Calculated properties

formula, space group, system, method, atomic volume [A^3/atom], experiment
La4N3F3, "P2/m, #10", -, DFT-PBE, 18.1, -
Hf2NbTiO8, P-42m, -, SevenNet-0 (machine-learned potential), 10.9, -
calcium phosphide (Ca2P), "R-3m, #166", (0001)-plane biaxial strain: -1.5%, r2SCAN+D3(BJ), 33.5, -
ordered Ge1.5Si1.5N4, "P-6, #174", (0001)-plane biaxial strain: -0.75%, DFT-PBEsol, 11.4, -
θ-Al2Cu, I4/mcm, -, PET-MAD-S 1.6 (machine-learned potential), 14.5, volume 14.96 Å³/atom (diffraction)
CdZnS2, P3m1, -, DFT-PBE, 23.0, -
tin zinc sulfide (SnZn3S4), "Cmmm, #65", -, SevenNet-l3i5 (machine-learned potential), 18.5, -
Bi4SbO4I, "C2/m, #12", -, DFT-PBEsol, 20.3, -